crystal & space group & system & method & remark & result & experiment \\
\hline
VSe2 & - & sheet, -1% biaxial strain in its plane & PBE & - & conduction band minimum below the vacuum level 5.31 eV & - \\
Ni6In2BiSb & Pmm2 & -0.5% biaxial strain in the (100) plane & PET-OMat-S (machine-learned potential) & - & E_strain 0.420 meV/atom; avg. in-plane stress (+ = tension) -0.847 GPa & - \\
CoNiSb6 & C2/m & -2% biaxial strain in the (001) plane & PBEsol & - & average volume per atom 23.1 Å³/atom & - \\
NbV2N3 & P-6 & - & LDA & - & calculated band gap 0.00 eV & - \\
Al5Cu5Ru2 & R3 & (0001)-plane biaxial strain: +2% & PBE & - & average volume per atom 13.9 Å³/atom & - \\
Pt2PdFe & I4/mmm & - & PBEsol & - & D(E) averaged from about 0.2 eV below to about 0.2 eV above EF 0.935 states/eV per atom; average Fermi velocity 3.228 10⁵ m/s; spin polarisation near the Fermi level -7.22 %; maximum atom-resolved spin moment 3.118 μB & - \\
CsCuO2 & Cmcm & -1.5% biaxial strain in the (001) plane & PET-MAD-S 1.6 (machine-learned potential) & - & E_strain 2.460 meV/atom; avg. in-plane stress (+ = tension) -1.230 GPa & - \\
CoMnV2As2 & R3m & - & PBE & - & bulk elastic modulus 181 GPa & - \\
Zr3HfO8 & Amm2 & (001)-plane biaxial strain: +0.75% & PBE & - & calculated minimum direct energy gap 4.108 eV & - \\
AlAu4Ag & P-6m2 & - & PBE & - & average volume per atom 17.6 Å³/atom & - \\
V4FeCuO12 & P-1 & uniaxial strain ε = -1% along [100] & CHGNet 0.3.0 (machine-learned potential) & - & E_strain 0.140 meV/atom; uniaxial normal stress (compression negative) -0.312 GPa & - \\
CdHgSeTe & Amm2 & - & PET-OMat-S (machine-learned potential) & - & average volume per atom 28.9 Å³/atom & - \\
SrRuO3 (monostrontium ruthenate) & Imma & - & PBE & doubtful: it includes the strain energy of another functional's geometry & heat of formation -1.80 eV per atom & - \\
NbSiCSn & Pmm2 & - & PBEsol & - & D(E) averaged from about 0.2 eV below to about 0.2 eV above EF 0.618 states/eV per atom; average Fermi velocity 3.420 10⁵ m/s & - \\
Cd3ZnS2Se2 & Cm & - & HSE03 & - & calculated minimum direct energy gap 1.748 eV & - \\
SnGeSb4Se8 & Cm & (010)-plane biaxial strain: -1.5% & PBEsol & - & d_max from Sb to its first coordination shell 3.116 angstrom; (010) out-of-plane strain 0.300 % & - \\
CdI2-type titanium(IV) telluride & - & (0001)-plane biaxial strain: -1.6% & r2SCAN+rVV10 & - & D(E) averaged from about 0.2 eV below to about 0.2 eV above EF 0.427 states/eV per atom; average Fermi velocity 4.182 10⁵ m/s; E_strain 3.985 meV/atom; avg. in-plane stress (+ = tension) -1.450 GPa & - \\
ZrAsBr & - & sheet, +2.4% uniaxial strain in its plane, at right angles to a shortest lattice vector & PBE0@PBE & - & calculated minimum direct energy gap 3.086 eV & - \\
CsAu (caesium auride) & Pm-3m & -2.25% strain along the [111] axis, no transverse cell relaxation & PBEsol & - & conduction-band effective mass 0.18 mₑ & - \\
Se5Te & C2 & - & PBE+D3(BJ) & - & hole effective mass (harmonic mean over directions) 0.190 mₑ & - \\
LiCaAlF6 & P312 & - & GLLB-SC & - & calculated band gap 13.51 eV & LiCaAlF6 (P-31c): optical gap 11.07 eV (VUV absorption edge at 112 nm) \\
Ni2PdPtGe4 & Pm & - & rSCAN & doubtful: it includes the strain energy of another functional's geometry & heat of formation -0.35 eV per atom & - \\
Sr3HfMoO7 & I4mm & - & r2SCAN & - & D(E) averaged from about 0.4 eV below to about 0.4 eV above EF 0.149 states/eV per atom; spin polarisation near the Fermi level 76.41 % & - \\
NaLiMn4S8 & F-43m & +1% biaxial strain in the (110) plane, other dimensions held & PBEsol & - & ⟨dNN⟩ 2.347 angstrom; minimum first-shell coordination distance d_min of Na 2.489 angstrom; d_max from Na to its first coordination shell 2.495 angstrom & - \\